Calculated properties

Na2PdO2 in Immm; r2SCAN; volume 13.4 Å³/atom
rock-salt PbTe in Fm-3m; r2SCAN+rVV10; volume 34.3 Å³/atom; vs lab value: volume = 33.90 Å³/atom (diffraction)
TlAg16Ga7Al8S32 in I-4; r2SCANh; volume 21.6 Å³/atom
kesterite Ag2ZnGeSe4; HSE06+D3; volume 23.9 Å³/atom
Sr5Nb5O17 in Immm; r2SCAN; volume 13.8 Å³/atom; vs lab value: Sr5Nb5O17 (Pnnm): volume = 13.62 Å³/atom (295 K, diffraction)
LiMnFeO4 in Imma; r2SCAN+U; volume 10.1 Å³/atom
LiPdAl2 in Fm-3m; PBEsol; volume 13.8 Å³/atom; vs lab value: volume = 13.81 Å³/atom (diffraction)
AcTe2S in Cmcm; r2SCAN; volume 31.2 Å³/atom
Rb2CO3 in Pnma; r2SCAN; volume 17.8 Å³/atom; vs lab value: volume = 19.13 Å³/atom (diffraction)
InSiS3 in P-31m; HSE06+D3; volume 20.8 Å³/atom
Ba2Zn(PO4)2 in C2/m; r2SCAN; volume 16.2 Å³/atom
NdTa3O9 in P21/m; r2SCAN; volume 12.9 Å³/atom; vs lab value: volume = 12.79 Å³/atom (diffraction)
ZrSnTe4 in Cmc21; r2SCAN; volume 33.7 Å³/atom
LiVP4O12·6H2O in C2/c; r2SCAN+rVV10; volume 9.4 Å³/atom
ZnGa2GeN4 in Pmn21; r2SCAN; volume 11.4 Å³/atom
InNbF6 in Fm-3m; HSE06; volume 26.5 Å³/atom
Ba15Cu8SnO24 in C2; r2SCAN+U; volume 17.0 Å³/atom
alpha-TeO2; r2SCAN; volume 15.0 Å³/atom; vs lab value: volume = 14.66 Å³/atom (diffraction)
Zn3TeSe2 in Imm2; r2SCAN+rVV10; volume 24.2 Å³/atom
Rb16K7CrRh8Cl48 in P1; r2SCAN; volume 32.0 Å³/atom
hexagonal GeSb4Te7 in P-3m1; r2SCAN+rVV10; volume 31.7 Å³/atom
monoclinic Y2WO6; r2SCAN; volume 12.4 Å³/atom; vs lab value: Y2WO6 (P212121): volume = 13.01 Å³/atom (diffraction)
Zr8N5 in P-4m2; PBEsol; volume 14.6 Å³/atom
AgCu3Al4Te8 in P1; r2SCAN+rVV10; volume 27.8 Å³/atom
Fe4CoGe2 in R-3m; r2SCAN; volume 12.1 Å³/atom
Ca2LaZn in C2/m; r2SCAN+rVV10; volume 33.0 Å³/atom
Ta2CuGa3 in P63/mmc; r2SCAN; volume 14.6 Å³/atom
TlBS2 in R-3m; r2SCAN; volume 21.4 Å³/atom; vs lab value: volume = 20.49 Å³/atom (diffraction)
La3TeS2 in P-3m1; r2SCAN; volume 28.2 Å³/atom
AgCdAlTe3 in Cc; r2SCAN+rVV10; volume 31.7 Å³/atom
Ca3CoFe12Ti16O48 in P1; r2SCAN+U; volume 10.5 Å³/atom
tungstenite (WS2) in P63/mmc; r2SCAN+D4; volume 18.2 Å³/atom; vs lab value: volume = 17.68 Å³/atom (diffraction)